Calculated properties

crystal, space group, system, method, result, experiment
Fe₃Ni, "Cmmm, #65", -, DFT (LDA), ΔHf 0.03 eV/atom, -
LaCdIn, "P6₃mc, #186", -, DFT-r2SCAN, D(E) averaged from about 0.2 eV below to about 0.2 eV above EF 0.133 states/eV per atom, -
Ga2Al2As3Sb, P3m1, -, DFT (LDA), ΔHf -0.33 eV/atom, -
CH4N2Se, P21/c, on the lattice of CH4N2S, SCAN0, theoretical lowest direct band-gap energy E_dir 5.787 eV, -
Pd₄HgO₈, "R3̄m, #166", -, SevenNet-l3i5 (machine-learned potential), elastic stiffness constant C11 188.4 GPa; elastic stiffness constant C12 62.80 GPa; elastic stiffness constant C13 22.95 GPa; elastic stiffness constant C33 58.68 GPa; elastic stiffness constant C44 -6.32 GPa, -
SnSeTe, "I2₁2₁2₁, #24", -, DFT-HSE06, mass density 4.818 g/cm³; nearest-neighbor distance averaged over all atoms 2.618 Å; a 6.271 Å; lattice parameter b 6.619 Å; unit-cell edge length c 10.80 Å; mean Sn-site bond distance (CN = 4) 2.651 Å, -
rock-salt cadmium telluride, "Fm3̄m, #225", +0.75% biaxial strain in the (110) plane, DFT-HSE06, average volume per atom 28.2 Å^3/atom, unstrained CdTe (F-43m): volume = 34.01 Å³/atom (diffraction)
Hf₂Ti₂SnS₁₀, "C2/m, #12", +2.4% biaxial strain in the (100) plane, HSE06+D3(BJ), theoretical lowest direct band-gap energy E_dir 1.570 eV, -